compound	space group	case	functional	result	measured
PtRh5Fe2	I4/mmm	+3% biaxial strain in the (001) plane	BLYP+SOC	DOS within ~0.2 eV of EF 0.992 states/eV per atom; largest on-site spin moment 3.049 μ_B; maximum absolute local orbital moment 0.064 μ_B	-
BaSrSn4O6	Amm2	-	optB88-vdW	orientationally averaged effective hole mass (harmonic average) 0.295 m₀	-
GaY6ScN8	P3m1	-	SevenNet-0+D3(BJ) (machine-learned potential)	C44 73.12 GPa; VRH Poisson's ratio 0.361; longitudinal sound speed in the polycrystalline material 6.274 km s⁻¹; transverse wave speed cT in a polycrystalline solid 2.926 km s⁻¹; θD^el 389.6 K	-
Zn2Pt2Sm	P4/mmm	-	r²SCAN	calculated bandgap energy 0.00 eV	-
PbGe3O8	C2/m	+0.8% uniaxial strain along [010]	PET-OMat-S+D3(BJ) (machine-learned potential)	E_strain 0.595 meV atom⁻¹; axial stress under uniaxial loading (tensile positive) 2.279 GPa	-
GaHg2AuSe3S	Cm	-	GGA-PBEsol	E_form -0.25 eV per atom	-
Cu3Au-type SnPd3	-	-	LAK	average volume per atom 17.3 Å³/atom	volume 15.61 Å³/atom (diffraction)
LaNi2In	R-3m	-	GGA-PBEsol	E_form -0.37 eV per atom	-